Calculated properties

In the lab, HCl (Cmc21) shows a volume of 19.77 Å³/atom (diffraction). According to r²SCAN+D3(BJ), hydrogen chloride (space group No. 62) (remark: doubtful: two programs disagree under rev-vdW-DF2) has a mean atomic volume of 18.2 Å³/atom.

According to HSE, RuTi3Al4 (space group No. 123) has a mean atomic volume of 15.3 Å³/atom.